HfZr$_2$O$_6$ [P$\bar{3}$m1], at 2.5 GPa / DFT (PBE) (remark: without LO-TO splitting) / maximum zone-center phonon frequency (no LO-TO splitting) 603 cm^-1
Sb$_2$Se$_2$Te, two-dimensional crystal, +3% biaxial strain in its plane / DFT-LDA / energy relative to the unstrained structure 14.60 meV per atom / mean normal membrane stress (tension positive) 2.568 N/m
ZrSrGe$_2$Si$_2$ [Imm2] / DFT (PBE) / heat of formation -0.29 eV per atom
MgCdTe2 [P-4m2] / DFT (PBE) / calculated lowest direct band-gap energy E$_{dir}$ 1.530 eV
SnCl$_4$ [P2/c] / rVV10 / volume 26.6 Å3/atom
Co$_4$NbTi [Pmma], +2.4% biaxial strain in the (010) plane, other dimensions held / PET-OMat-S (machine-learned potential) / energy relative to the unstrained structure 18.70 meV per atom / average in-plane stress (tensile positive) 9.336 GPa
2H-Si, -1% biaxial strain in the (10-10) plane / GW (G0W0 from LDA) / calculated bandgap energy 0.85 eV; vs measured: unstrained Si (4-layer polytype, P63/mmc): band gap 1.2 eV (optical transmission)
Al$_2$PtRh [P4/mmm] / DFT (PBE) / volume 14.1 Å3/atom
V$_2$BiLiO$_7$ [C2], +1.6% uniaxial strain along [001] / r2SCAN meta-GGA / calculated bandgap energy 2.57 eV
SbBPAs [R3m] / r2SCAN meta-GGA / volume 21.9 Å3/atom
RhRu [C2], at 16 GPa / r2SCAN meta-GGA / volume 13.0 Å3/atom
ordered Sn$_{0.5}$Si$_{0.5}$O$_2$ [P321] / DFT-LDA / calculated lowest direct band-gap energy E$_{dir}$ 2.243 eV
Ge2Si [Fm-3m] / GFN1-xTB (tight binding) / softest optical mode frequency at q = 0 (negative if unstable) 120.1 cm^-1
monoclinic CsH$_2$PO$_4$ [P2$_1$/m], +2.25% shear strain between [001] and [010] / DFT (PBEsol) (remark: doubtful) / hole effective mass (harmonic mean over directions) 5.554 m_0
In$_2$YN$_3$ [Immm] / DFT (PBEsol) (remark: doubtful) / static dielectric constant 42.9
PrMnCo [Ima2], -2.4% biaxial strain in the (001) plane / MACE-MPA-0 (machine-learned potential) (remark: doubtful: it relaxed to a cell whose proportions differ from the given one's by over 8%) / volume 17.4 Å3/atom
Cd$_4$CuAs$_3$ [P$\bar{6}$m2] / MACE-MPA-0 (machine-learned potential) (remark: doubtful: it relaxed to a cell whose proportions differ from the given one's by over 8%) / volume 23.8 Å3/atom
Sc2GaAlO6 [P-6m2], at 4 GPa / DFT (PBE) / electron band mass 0.59 m_0
V5Cd2C3 [R-3m] / DFT (PBE) / unit-cell parameter a 2.988 Å / lattice constant c 48.70 Å
Mo$_3$SiC$_4$ [P$\bar{4}$3m] / optB86b-vdW / heat of formation 0.43 eV per atom
Ga$_3$PAs$_2$ [Imm2] / DFT (PBEsol) / D$_{calc}$ 4.960 g/cm3 / ⟨d$_{NN}$⟩ 2.389 Å / unit-cell parameter a 3.952 Å / unit-cell edge length b 11.85 Å / lattice constant c 5.579 Å / average distance from the Ga site to its 4 nearest neighbors 2.418 Å
ScLuSi$_2$O$_7$ [C2], +0.8% biaxial strain in the (010) plane / DFT (PBE) / energy relative to the unstrained structure 1.259 meV per atom / average in-plane stress (tensile positive) 2.063 GPa
WTa$_3$C$_4$ [P$\bar{1}$], C2/m order with 42% unlike pairs / DFT-LDA / D$_{calc}$ 15.10 g/cm3 / ⟨d$_{NN}$⟩ 2.188 Å
ordered InSe$_{0.5}$S$_{0.5}$, two-dimensional crystal / MS2 (remark: doubtful) / ionization potential 6.25 eV
PtCo$_3$Fe$_4$ [P4/mmm], +2% biaxial strain in the (100) plane / DFT (PBE) / electronic density of states near the Fermi level (within about 0.2 eV) 0.993 states/eV per atom / electron spin polarization in an energy window around E$_F$ -69.32 % / largest atomic spin magnetic moment 2.838 Bohr magnetons / energy relative to the unstrained structure 4.056 meV per atom / average in-plane stress (tensile positive) 2.903 GPa
In4AlGaSe3S3 [Cm], -1% biaxial strain in the (001) plane / SevenNet-l3i5+D3(BJ) (machine-learned potential) (remark: doubtful: it relaxed to a cell whose proportions differ from the given one's by over 8%) / volume 22.5 Å3/atom
CsCl [Pm-3m], -3% biaxial strain in the (110) plane / AM05 / calculated bandgap energy 5.44 eV; vs measured: unstrained CsCl (CsCl type, Pm-3m): band gap 8.3 eV (mostly low-temperature values)
B2 TiRu [Pm$\bar{3}$m] / DFT-LDA (remark: without LO-TO splitting) / maximum zone-center phonon frequency (no LO-TO splitting) 237 cm^-1
SiGe [P3m1], +2% biaxial strain in the (10-10) plane / GFN1-xTB (tight binding) / energy relative to the unstrained structure 8.206 meV per atom / average in-plane stress (tensile positive) 2.770 GPa
AlNiIrRh [R3m] / DFT (PBE) / volume 13.6 Å3/atom
SnHgSeTe, sheet, +0.75% biaxial strain in its plane / DFT (PBEsol) (remark: doubtful) / electron affinity (EA) 4.61 eV
InAlN2 [P4/mmm] / DFT (PBEsol) (remark: without LO-TO splitting) / maximum zone-center phonon frequency (no LO-TO splitting) 627 cm^-1